{"formula": "rhombohedral TlIH₆", "sg": "R3̄m", "xc": "r2SCAN", "remark": "without LO-TO splitting", "top zone-centre optical mode [cm⁻¹]": 2089}
{"formula": "tetragonal Nb₉Cr", "sg": "P4/mmm", "xc": "SevenNet-l3i5 (machine-learned potential)", "remark": "without LO-TO splitting", "top zone-centre optical mode [cm⁻¹]": 234}
{"formula": "KHgN3O6", "sg": "R3", "xc": "r2SCAN", "remark": "without LO-TO splitting", "top zone-centre optical mode [cm⁻¹]": 1389}
{"formula": "rhombohedral Al₂Ga₃In₂P₇", "sg": "R3m", "xc": "MACE-MPA-0 (machine-learned potential)", "remark": "without LO-TO splitting", "top zone-centre optical mode [cm⁻¹]": 425}
{"formula": "rhombohedral Al₃Ga₅P₈", "sg": "R3m", "xc": "PET-OMAD-S (machine-learned potential)", "remark": "without LO-TO splitting", "top zone-centre optical mode [cm⁻¹]": 453}
{"formula": "Rh7Au", "sg": "Fm-3m", "xc": "PBEsol", "remark": "without LO-TO splitting", "top zone-centre optical mode [cm⁻¹]": 245}
{"formula": "rhombohedral AlB₄N₃As₂", "sg": "R3m", "xc": "PET-MAD-S 1.6 (machine-learned potential)", "remark": "without LO-TO splitting", "top zone-centre optical mode [cm⁻¹]": 1069}
{"formula": "triclinic C₉H₈INO₂S", "sg": "P1̄", "case": "P = 6 GPa", "xc": "r2SCAN+D3(BJ)", "remark": "without LO-TO splitting", "top zone-centre optical mode [cm⁻¹]": 3204}
{"formula": "tetragonal Ga₂AgMnTe₄", "sg": "I4̄2m", "xc": "r2SCAN", "remark": "without LO-TO splitting", "top zone-centre optical mode [cm⁻¹]": 188}
{"formula": "KMnBr6", "sg": "R-3", "xc": "PET-OMat-S (machine-learned potential)", "remark": "without LO-TO splitting", "top zone-centre optical mode [cm⁻¹]": 235}
{"formula": "WRu4Al3", "sg": "Cmmm", "xc": "PET-MAD-S 1.6 (machine-learned potential)", "remark": "without LO-TO splitting", "top zone-centre optical mode [cm⁻¹]": 363}
{"formula": "Na2LiWO3Cl3", "sg": "R3", "xc": "PET-OMAD-S (machine-learned potential)", "remark": "without LO-TO splitting", "top zone-centre optical mode [cm⁻¹]": 880}
{"formula": "HfTa", "sg": "Pm-3m", "case": "-1.5% biaxial strain in the (001) plane", "xc": "LDA", "remark": "without LO-TO splitting", "top zone-centre optical mode [cm⁻¹]": 151}
{"formula": "cubic ZnUSr₂O₆", "sg": "Fm3̄m", "xc": "r2SCAN", "remark": "without LO-TO splitting", "top zone-centre optical mode [cm⁻¹]": 793}
{"formula": "Zn2CdHgSe4", "sg": "I-42m", "xc": "PBEsol", "remark": "without LO-TO splitting", "top zone-centre optical mode [cm⁻¹]": 206}
{"formula": "cubic MoNi", "sg": "Pm3̄m", "xc": "EAM (force field)", "remark": "without LO-TO splitting", "top zone-centre optical mode [cm⁻¹]": 232}
{"formula": "Pb5Sn2Se2Te5", "sg": "R3m", "xc": "SevenNet-l3i5 (machine-learned potential)", "remark": "without LO-TO splitting", "top zone-centre optical mode [cm⁻¹]": 141}
{"formula": "TiIr2Ga", "sg": "I4/mmm", "xc": "PBEsol", "remark": "without LO-TO splitting", "top zone-centre optical mode [cm⁻¹]": 265}
{"formula": "tetragonal In₂Ni₁₂VTa", "sg": "I4/mmm", "xc": "PET-OMat-S (machine-learned potential)", "remark": "without LO-TO splitting", "top zone-centre optical mode [cm⁻¹]": 270}
{"formula": "orthorhombic Cd₄SeSTe₂", "sg": "Aem2", "xc": "PBEsol", "remark": "without LO-TO splitting", "top zone-centre optical mode [cm⁻¹]": 262}
{"formula": "rhombohedral WV₄C₄N", "sg": "R3̄m", "xc": "SevenNet-0 (machine-learned potential)", "remark": "without LO-TO splitting", "top zone-centre optical mode [cm⁻¹]": 657}
{"formula": "RbAgC2", "sg": "P42/mmc", "xc": "PBEsol", "remark": "without LO-TO splitting", "top zone-centre optical mode [cm⁻¹]": 1994, "experiment": "RbAgC2 (P4/mmm): highest zone-centre phonon 1961 cm⁻¹ (powder, Raman)"}
{"formula": "monoclinic InScY₂Na₄S₈", "sg": "C2/m", "xc": "MACE-MPA-0 (machine-learned potential)", "remark": "without LO-TO splitting", "top zone-centre optical mode [cm⁻¹]": 285}
{"formula": "cubic Al₇Ag", "sg": "Fm3̄m", "xc": "MACE-MPA-0 (machine-learned potential)", "remark": "without LO-TO splitting", "top zone-centre optical mode [cm⁻¹]": 268}
{"formula": "tetragonal Mn₂NbSc", "sg": "P4/mmm", "xc": "SevenNet-0 (machine-learned potential)", "remark": "without LO-TO splitting", "top zone-centre optical mode [cm⁻¹]": 233}
{"formula": "hexagonal In₄AuNiLa₁₂", "sg": "P6̄2m", "xc": "PET-OMat-S (machine-learned potential)", "remark": "without LO-TO splitting", "top zone-centre optical mode [cm⁻¹]": 150}
{"formula": "tetragonal Be₄KAs₃", "sg": "P4/mmm", "xc": "AM05", "remark": "without LO-TO splitting", "top zone-centre optical mode [cm⁻¹]": 556}
{"formula": "rhombohedral BiNaSTe", "sg": "R3m", "xc": "PBEsol", "remark": "without LO-TO splitting", "top zone-centre optical mode [cm⁻¹]": 200}
{"formula": "Hf2TiRu", "sg": "P4/mmm", "xc": "PBEsol", "remark": "without LO-TO splitting", "top zone-centre optical mode [cm⁻¹]": 225}
{"formula": "orthorhombic Al₂STe₂", "sg": "Imm2", "xc": "PET-OMat-S (machine-learned potential)", "remark": "without LO-TO splitting", "top zone-centre optical mode [cm⁻¹]": 457}
{"formula": "C32H30O8S2", "sg": "P-1", "case": "at 1.5 GPa", "xc": "PET-OMAD-S+D3(BJ) (machine-learned potential)", "remark": "without LO-TO splitting", "top zone-centre optical mode [cm⁻¹]": 3121}
{"formula": "cubic Pb₂TiSrO₆", "sg": "F4̄3m", "xc": "SevenNet-0 (machine-learned potential)", "remark": "without LO-TO splitting", "top zone-centre optical mode [cm⁻¹]": 769}